## hexagonal Hf2BeB3 (P-6m2)
r2SCAN results
calculated energy band gap: 0.0 eV

## monoclinic Hg2GeTe4 (Pc)
G0W0 with spin-orbit coupling results
calculated energy band gap: 0.7 eV
experiment: Hg2GeTe4 (I-4): band gap = 0.4 eV (polycrystal, Goldsmid-Sharp estimate from the measured Seebeck maximum)